Calculated properties

Crystal & Space group & Theory & Incompressibility [GPa] & expt. \\
\hline
Ca$_{8}$PtIn$_{2}$ & C2/m, no. 12 & DFT (r2SCAN) & 29 & - \\
ordered BaSe$_{0.25}$S$_{0.75}$ & Cmmm, no. 65 & r²SCAN+rVV10 & 45 & - \\
C$_{14}$H$_{11}$N$_{3}$S$_{2}$ & P$\bar{1}$, no. 2 & r²SCAN+rVV10 & 15 & - \\
Sc$_{3}$TiPd$_{4}$ & I4/mmm, no. 139 & DFT (r2SCAN) & 127 & - \\
Pr$_{2}$NiZrO$_{6}$ & P2$_{1}$/c, no. 14 & r²SCAN+U & 165 & - \\
C$_{4}$H$_{9}$NaO$_{7}$ & P$\bar{1}$, no. 2 & r²SCAN+rVV10 & 23 & - \\
Ti$_{10}$ZnSb$_{5}$ & I422, no. 97 & DFT (r2SCAN) & 125 & - \\
Sr$_{2}$AgIn & P2$_{1}$/m, no. 11 & DFT (r2SCAN) & 26 & - \\
Na$_{3}$TlO$_{2}$ & Pnma, no. 62 & DFT (r2SCAN) & 42 & - \\
lanthanum diphosphide & P2$_{1}$/c, no. 14 & DFT (r2SCAN) & 74 & - \\
CuIrS$_{4}$ & P2$_{1}$/c, no. 14 & DFT (r2SCAN) & 122 & - \\
FeCuAl$_{2}$ & P4/mmm, no. 123 & DFT (r2SCAN) & 136 & - \\
MgZr$_{2}$Rh$_{3}$ & Cmmm, no. 65 & DFT (r2SCAN) & 161 & - \\
BaMg$_{2}$Zn$_{2}$ & I4/mmm, no. 139 & DFT (r2SCAN) & 35 & - \\
diindium triselenide & P$\bar{3}$m1, no. 164 & r²SCAN+rVV10 & 35 & In2Se3 (beta' (monoclinic, layered), C2/m): bulk modulus = 41.7 GPa (powder, synchrotron XRD in diamond anvil cell) \\
Mn7GaN2 & P4/mmm & DFT (r2SCAN) & 121 & - \\
Hf4AuAl3 & Pmm2 & DFT (r2SCAN) & 131 & - \\
Ge3As2P & C2/m & r²SCAN+rVV10 & 33 & - \\
Ti$_{4}$Co$_{5}$In & P4/mmm, no. 123 & DFT (r2SCAN) & 153 & - \\
AuTiF6 & P-1 & r²SCAN+U+rVV10 & 31 & - \\
Pt$_{5}$Ga$_{3}$ & Cmmm, no. 65 & DFT (r2SCAN) & 212 & - \\
CaPd2Ga & P63/mmc & DFT (r2SCAN) & 66 & - \\
LaNiBC & P4/nmm, no. 129 & DFT (r2SCAN) & 141 & - \\
ScSiTe$_{3}$ & P$\bar{3}$1m, no. 162 & r²SCAN+rVV10 & 26 & - \\
BaIrSnGe & P4/nmm & DFT (r2SCAN) & 60 & - \\
Sc$_{6}$GeSi$_{2}$Se$_{3}$ & C2/m, no. 12 & DFT (r2SCAN) & 80 & - \\
CaMgAgIn & F-43m & DFT (r2SCAN) & 48 & - \\
Hf2ON2 & I4/mmm & DFT (r2SCAN) & 168 & - \\
WPtAu & P4/nmm, no. 129 & DFT (r2SCAN) & 222 & - \\
HfMnCo$_{2}$ & Fm$\bar{3}$m, no. 225 & DFT (r2SCAN) & 167 & - \\
SrLa2Se4 & Fd-3m & r²SCAN+rVV10 & 45 & - \\
LaSnF7 & P21 & DFT (r2SCAN) & 35 & - \\